{"formula": "tetragonal SnSi2", "sg": "I4/mmm", "xc": "DFT (LDA)", "D(E) averaged from about 0.2 eV below to about 0.2 eV above EF [states/eV per atom]": 0.449, "mean magnitude of the group velocity on the Fermi surface [10⁵ m/s]": 12.55, "relative total energy (P-3m1 phase taken as zero) [meV atom⁻¹]": 235.0}
{"formula": "tetragonal MgLa6Ga", "sg": "P4/mmm", "xc": "DFT-r2SCAN", "D(E) averaged from about 0.2 eV below to about 0.2 eV above EF [states/eV per atom]": 1.257}
{"formula": "trigonal CdMg2Bi2", "sg": "P-3m1", "xc": "DFT-PBEsol", "D(E) averaged from about 0.2 eV below to about 0.2 eV above EF [states/eV per atom]": 0.290}
{"formula": "rock-salt InAs", "sg": "Fm-3m", "xc": "PBE+SOC", "D(E) averaged from about 0.2 eV below to about 0.2 eV above EF [states/eV per atom]": 0.560, "mean magnitude of the group velocity on the Fermi surface [10⁵ m/s]": 8.111}
{"formula": "CrTiCN", "sg": "P4/mmm", "xc": "DFT-PBEsol", "D(E) averaged from about 0.2 eV below to about 0.2 eV above EF [states/eV per atom]": 0.726, "mean magnitude of the group velocity on the Fermi surface [10⁵ m/s]": 2.986, "spin polarization ratio near the Fermi energy [%]": 34.51, "Hill shear modulus [GPa]": 176.2, "Hill-averaged Young's modulus [GPa]": 432.0, "elastic constant C11 [GPa]": 473.7}
{"formula": "tetragonal LaSbTe", "sg": "P4/nmm", "xc": "DFT-PBE", "remark": "doubtful", "D(E) averaged from about 0.2 eV below to about 0.2 eV above EF [states/eV per atom]": 0.220}
{"formula": "rhombohedral AuInTe2", "sg": "R-3m", "xc": "PBE+D3", "D(E) averaged from about 0.2 eV below to about 0.2 eV above EF [states/eV per atom]": 0.551, "mean magnitude of the group velocity on the Fermi surface [10⁵ m/s]": 7.882}
{"formula": "PtFe", "sg": "Pm-3m", "xc": "r²SCAN+rVV10", "remark": "not the ground state", "D(E) averaged from about 0.2 eV below to about 0.2 eV above EF [states/eV per atom]": 1.106, "mean magnitude of the group velocity on the Fermi surface [10⁵ m/s]": 3.722, "spin polarization ratio near the Fermi energy [%]": -72.20, "max. atomic spin moment ms [μ_B]": 3.288, "experiment": "PtFe (P4/mmm): ordered moment 2.8 μB (for Fe)"}
{"formula": "cubic perovskite SrFeO3", "xc": "DFT-PBEsol", "D(E) averaged from about 0.2 eV below to about 0.2 eV above EF [states/eV per atom]": 0.222, "spin polarization ratio near the Fermi energy [%]": -30.62, "Hill shear modulus [GPa]": 102.2, "Hill-averaged Young's modulus [GPa]": 255.8, "elastic constant C11 [GPa]": 293.8, "elastic constant C12 [GPa]": 110.1}
{"formula": "rhombohedral AuAgHg6", "sg": "R-3m", "xc": "r²SCAN+rVV10", "D(E) averaged from about 0.2 eV below to about 0.2 eV above EF [states/eV per atom]": 0.308}
{"formula": "orthorhombic BaSrRu2O6", "sg": "Imm2", "case": "ε_biax = +1% in the (001) plane", "xc": "WC", "D(E) averaged from about 0.2 eV below to about 0.2 eV above EF [states/eV per atom]": 0.503, "spin polarization ratio near the Fermi energy [%]": -8.68, "max. atomic spin moment ms [μ_B]": 1.077}
{"formula": "trigonal Co2NCl", "sg": "P3m1", "xc": "DFT-r2SCAN", "D(E) averaged from about 0.2 eV below to about 0.2 eV above EF [states/eV per atom]": 0.663, "mean magnitude of the group velocity on the Fermi surface [10⁵ m/s]": 1.957, "spin polarization ratio near the Fermi energy [%]": 41.76, "max. atomic spin moment ms [μ_B]": 2.056}
{"formula": "tetragonal RuCo2Pt3Ni2", "sg": "P4mm", "xc": "DFT-PBE", "D(E) averaged from about 0.2 eV below to about 0.2 eV above EF [states/eV per atom]": 1.204, "spin polarization ratio near the Fermi energy [%]": -35.87, "max. atomic spin moment ms [μ_B]": 1.872}
{"formula": "orthorhombic SrFe2ZrO6", "sg": "Imm2", "case": "ε_biax = +1% in the (001) plane", "xc": "DFT-PBEsol", "D(E) averaged from about 0.2 eV below to about 0.2 eV above EF [states/eV per atom]": 0.540, "spin polarization ratio near the Fermi energy [%]": -74.21, "max. atomic spin moment ms [μ_B]": 2.626, "strain energy per atom [meV atom⁻¹]": 1.441, "half-trace of the in-plane stress tensor (compression negative) [GPa]": 2.393}
{"formula": "cubic InAg3", "sg": "Fm-3m", "case": "with the lattice vectors of InSn3", "xc": "WC", "D(E) averaged from about 0.2 eV below to about 0.2 eV above EF [states/eV per atom]": 0.377}
{"formula": "Pb2TiRuO6", "sg": "P4/mmm", "xc": "RPBE", "D(E) averaged from about 0.2 eV below to about 0.2 eV above EF [states/eV per atom]": 0.412}
{"formula": "TiN", "case": "uniaxial [110] strain of -0.5%", "xc": "DFT-PBEsol", "D(E) averaged from about 0.2 eV below to about 0.2 eV above EF [states/eV per atom]": 0.402, "mean magnitude of the group velocity on the Fermi surface [10⁵ m/s]": 7.319, "strain energy per atom [meV atom⁻¹]": 0.330, "uniaxial tensile stress (negative in compression) [GPa]": -2.248}
{"formula": "rhombohedral Pb2CGe", "sg": "R3m", "xc": "DFT-PBE", "D(E) averaged from about 0.2 eV below to about 0.2 eV above EF [states/eV per atom]": 0.279, "mean magnitude of the group velocity on the Fermi surface [10⁵ m/s]": 5.474, "Hill shear modulus [GPa]": 20.49, "Hill-averaged Young's modulus [GPa]": 53.71, "elastic constant C11 [GPa]": 74.53, "elastic constant C12 [GPa]": 35.20}
{"formula": "Cr2CN", "sg": "R-3m", "case": "no spin", "xc": "DFT-PBE", "D(E) averaged from about 0.2 eV below to about 0.2 eV above EF [states/eV per atom]": 1.433, "mean magnitude of the group velocity on the Fermi surface [10⁵ m/s]": 2.088}
{"formula": "L10 ZnPd", "case": "with the lattice vectors of FePd", "xc": "DFT-PBEsol", "D(E) averaged from about 0.2 eV below to about 0.2 eV above EF [states/eV per atom]": 0.276, "mean magnitude of the group velocity on the Fermi surface [10⁵ m/s]": 9.946}
{"formula": "Ge2C3", "sg": "R-3m", "xc": "rVV10", "D(E) averaged from about 0.2 eV below to about 0.2 eV above EF [states/eV per atom]": 0.165}
{"formula": "monoclinic Hf2ZrTiSi4", "sg": "Pm", "case": "ε_biax = -1.5% in the (100) plane", "xc": "DFT-PBEsol", "D(E) averaged from about 0.2 eV below to about 0.2 eV above EF [states/eV per atom]": 0.276, "strain energy per atom [meV atom⁻¹]": 8.131, "half-trace of the in-plane stress tensor (compression negative) [GPa]": -5.325}
{"formula": "NiPS3", "case": "sheet, +4.5% biaxial strain in its plane", "xc": "WC", "remark": "doubtful", "D(E) averaged from about 0.2 eV below to about 0.2 eV above EF [states/eV per atom]": 0.671}
{"formula": "PbGe7", "sg": "Pmm2", "xc": "GFN1-xTB (tight binding)", "D(E) averaged from about 0.2 eV below to about 0.2 eV above EF [states/eV per atom]": 0.051, "Hill shear modulus [GPa]": 27.10, "Hill-averaged Young's modulus [GPa]": 71.21, "isotropic Poisson ratio (VRH)": 0.314, "aggregate compressional wave velocity VP [km/s]": 4.191, "polycrystalline transverse sound velocity [km/s]": 2.183}
{"formula": "monoclinic TiSSe", "sg": "C2/m", "xc": "optB86b-vdW", "D(E) averaged from about 0.2 eV below to about 0.2 eV above EF [states/eV per atom]": 0.223}
{"formula": "tetragonal Li2PdPbO4", "sg": "I-4m2", "xc": "LAK", "D(E) averaged from about 0.2 eV below to about 0.2 eV above EF [states/eV per atom]": 0.201}
{"formula": "orthorhombic ZrTi3Si4", "sg": "Pmmm", "xc": "DFT-PBEsol", "D(E) averaged from about 0.2 eV below to about 0.2 eV above EF [states/eV per atom]": 0.563}
{"formula": "ZrSiCSn", "sg": "P3m1", "case": "on the lattice of GeSiCSn", "xc": "LAK", "D(E) averaged from about 0.2 eV below to about 0.2 eV above EF [states/eV per atom]": 0.140}
{"formula": "tetragonal PbSnO2S", "sg": "P4/mmm", "xc": "rev-vdW-DF2", "remark": "doubtful", "D(E) averaged from about 0.2 eV below to about 0.2 eV above EF [states/eV per atom]": 0.070}
{"formula": "tetragonal NbTaC2", "sg": "P4/mmm", "xc": "DFT-PBE", "D(E) averaged from about 0.2 eV below to about 0.2 eV above EF [states/eV per atom]": 0.345, "mean magnitude of the group velocity on the Fermi surface [10⁵ m/s]": 8.487, "Hill shear modulus [GPa]": 231.9, "Hill-averaged Young's modulus [GPa]": 558.8, "elastic constant C11 [GPa]": 606.7, "elastic constant C12 [GPa]": 230.7}
{"formula": "rhombohedral Ni3Au3Sn2", "sg": "R-3m", "xc": "DFT-PBEsol", "D(E) averaged from about 0.2 eV below to about 0.2 eV above EF [states/eV per atom]": 0.463}
{"formula": "trigonal TaNb2N3", "sg": "P-3m1", "case": "under 10 GPa pressure", "xc": "DFT-r2SCAN", "D(E) averaged from about 0.2 eV below to about 0.2 eV above EF [states/eV per atom]": 0.418}